DFT results

HgTe in P42/mnm by PBE0 -> volume 37 Å³/atom; vs experimental value: HgTe (F-43m): volume 33.50 Å³/atom (diffraction)
RbTe3V in C2221 by r²SCAN -> volume 33 Å³/atom
pseudowollastonite-type O3SiSr, (100) biaxial strain, ε = -1.6% by r²SCAN -> volume 15 Å³/atom; vs experimental value: unstrained O3SiSr (C2/c): volume 14.87 Å³/atom (293 K, diffraction)
AlC2Sc6Sn in Fm-3m by PET-OMAD-S (machine-learned potential) -> volume 18 Å³/atom